tetragonal As3 K1 Zn4 (P4/mmm) by DFT (PBEsol) → volume per atom 21.3 Å³ per atom
orthorhombic zinc tin nitride (Pna2₁) by DFT (PBE) → volume per atom 13.8 Å³ per atom
L12 Ni3Ge (Pm-3m) by DFT (PBE) → volume per atom 11.5 Å³ per atom
1T-tin disulfide, +1.6% biaxial strain in the (0001) plane by MACE-MPA-0+D3(BJ) (machine-learned potential) → volume per atom 22.6 Å³ per atom
hexagonal S4 Ta1 W1 (P-6m2), +1% biaxial strain in the (0001) plane by PBE+D3(BJ) → volume per atom 18.4 Å³ per atom
cubic indium arsenide (F-43m) by r2SCAN meta-GGA → volume per atom 28.5 Å³ per atom; vs expt.: volume 27.79 Å³/atom (diffraction)
Gd4HfSb9 (P4/n) by PBE+U → volume per atom 28.5 Å³ per atom
orthorhombic ordered Sn₀.₁₂₅Si₀.₃₇₅Ge₀.₅ (Amm2), +1.2% uniaxial strain along [010] by DFT (PBEsol) → volume per atom 23.2 Å³ per atom
beta-NiZn (Pm-3m) by SevenNet-l3i5 (machine-learned potential) → volume per atom 12.0 Å³ per atom; vs expt.: volume 12.30 Å³/atom (diffraction)
Li2NiTiS4 (P2/m), -1% uniaxial strain along [001] by PET-OMat-S (machine-learned potential) → volume per atom 15.8 Å³ per atom
hcp palladium (P6₃/mmc), started as hcp by PET-OMAD-S (machine-learned potential) → volume per atom 14.6 Å³ per atom; vs expt.: Pd (Fm-3m): volume 14.71 Å³/atom (diffraction)
GaAl3O6 (R-3), +1.5% uniaxial strain along [0001] by DFT (PBEsol) → volume per atom 9.5 Å³ per atom